First-principles data

* ScNbAs (No. 129): DFT-PBEsol average DOS within approximately ±0.4 eV of the Fermi level 0.633 states/eV per atom
* MgZn7S7Te (P1), neutral Zn vacancy (site 6 of 7), 32-atom cell: DFT-PBEsol (remark: doubtful: the moment doesn't fit the electron count, so bands are partly filled on this k-mesh) net spin magnetic moment per cell 0.799 μB, largest local spin magnetic moment μ$_{spin}$ 0.183 μB
* Cd$_3$ZnSe$_3$Te (No. 160): DFT (r2SCAN) cell length a 8.644 Å, unit-cell edge length c 10.65 Å
* MgPb$_2$S$_2$Se (No. 139), Sb substituting for Se, 1 out of 5: PBEsol+D3(BJ) (remark: doubtful: the moment doesn't fit the electron count, so bands are partly filled on this k-mesh) net spin magnetic moment per cell 0.517 μB, largest local spin magnetic moment μ$_{spin}$ 0.070 μB
* PdSbF$_6$ (No. 225), neutral Pd vacancy, 32-atom host supercell, chemical potentials taken from the elemental phases: DFT (r2SCAN) ΔE$_f$ -1.09 eV
* chalcopyrite copper aluminum ditelluride, Ge substituting for Te, 1 out of 16: hybrid DFT (HSE06) computed largest gap near E$_F$ 1.447 eV, computed E$_{LUMO}$ − E$_{HOMO}$ 0.095 eV [expt.: undoped CuAlTe2 (I-42d): band gap 2.06 eV]
* Zr$_2$Ag$_3$PdSn$_2$ (No. 224): HISS volume per atom 19.0 Å³/atom
* TiFeSi (No. 62), neutral Si vacancy, 24-atom host supercell, chemical potentials taken from the elemental phases: r²SCAN+rVV10 ΔE$_f$ 4.82 eV